DFT results

LiBeAs in P4/nmm
functional: DFT-LDA
volume: 13.7 Å³ per atom
experiment: volume 14.57 Å³/atom (diffraction)

TaNbS5 in P2/m
functional: DFT (r2SCAN)
volume: 25.2 Å³ per atom

Pt3GeSi in Cmcm, -3% biaxial strain in the (001) plane
functional: DFT (r2SCAN)
volume: 15.2 Å³ per atom

Ta2NbN3 in P-6, -1% equibiaxial strain in (10-10)
functional: PET-OMAD-S (machine-learned potential)
volume: 11.1 Å³ per atom

MgZnTe2 in P3m1
functional: DFT-LDA
volume: 30.1 Å³ per atom

Pb5Ge11 in P3m1
functional: DFT (PBEsol)
volume: 28.0 Å³ per atom

Sr2CrO4 in Fmmm
functional: PET-OMat-S (machine-learned potential)
remark: not the ground state
volume: 13.5 Å³ per atom
experiment: Sr2CrO4 (Pna21): volume 14.80 Å³/atom (diffraction)

CuSiN2 in I-42d, at 2.5 GPa
functional: DFT-LDA
remark: doubtful
volume: 9.6 Å³ per atom

Sr2Zr2As3Cl3 in Amm2
functional: PET-OMAD-S (machine-learned potential)
volume: 25.6 Å³ per atom

Ga2NP in P-4m2
functional: DFT (PBE)
volume: 16.0 Å³ per atom

Ir7Pt in Cmmm, +1.2% equibiaxial strain in (010)
functional: GFN1-xTB (tight binding)
volume: 15.8 Å³ per atom

ZnSnCSe in I212121
functional: PET-OMAD-S (machine-learned potential)
volume: 19.1 Å³ per atom